Computed values

LDA run on Pt (platinum) (Fm-3m), biaxial ε∥ = +1.2%, (111) plane finished: density of states at the Fermi level = 1.821 states/eV per atom, ⟨vF⟩ = 4.338 10⁵ m/s, energy difference ΔE with respect to the unstrained lattice = 4.485 meV atom⁻¹, mean in-plane normal stress in the tension-positive convention = 4.042 GPa
PET-OMAD-S (machine-learned potential) run on MgCdAsCl (P-6m2) finished: modulus of rigidity (Hill average) = 15.74 GPa, E_Hill = 42.68 GPa, second-order elastic constant C11 = 71.16 GPa, second-order elastic constant C12 = 52.68 GPa, second-order elastic constant C13 = 23.38 GPa, second-order elastic constant C33 = 103.6 GPa
PBEsol run on Sb2WO6 (Aea2) finished: average volume per atom = 13.5 A^3/atom; vs observed: Sb2WO6 (P-1): volume 14.04 Å³/atom (295 K, diffraction)
PBE+U run on gadolinium zinc germanide Gd3Zn4Ge4 (Immm) finished: cell parameter a = 4.334 angstrom, b = 6.921 angstrom, cell length c = 14.60 angstrom
PBEsol run on SnPt4Se10, sheet, +1% biaxial strain in its plane finished: energy difference ΔE with respect to the unstrained lattice = 2.176 meV atom⁻¹, average in-plane stress σ2D (+ tensile, − compressive) = 0.889 N/m
r²SCANh run on Ga3As2Sb (P3m1) finished: calculated Eg = 0.46 eV
rSCAN run on ordered AlP0.875As0.125 (Cm) finished: hole eff. mass (directional harmonic avg.) = 0.324 m_e
PBEsol run on wurtzite gallium nitride, [1-100]–[0001] shear strain: +3% finished: energy difference ΔE with respect to the unstrained lattice = 2.937 meV atom⁻¹, shearing stress (τ) = 2.762 GPa
PBEsol run on Na2As2SnS6 (P-3) finished: static relative permittivity = 15.1
LDA run on ordered Mg0.5Cd0.5Sc2Al (R-3m), biaxial ε∥ = -1%, (10-10) plane finished: strain along the (10-10) plane normal = 0.625 %
PBEsol run on MgZnO2 (R-3m), -1.5% biaxial strain in the (0001) plane finished: calculated Eg = 2.64 eV; vs observed: MgZnO2 (alloy, P63mc): band gap 4.5 eV (film)
SCAN run on CuPt-ordered GaP0.5As0.5 finished: calculated Eg = 1.27 eV; vs observed: GaP0.5As0.5 (alloy, F-43m): band gap 2.0 eV (300 K)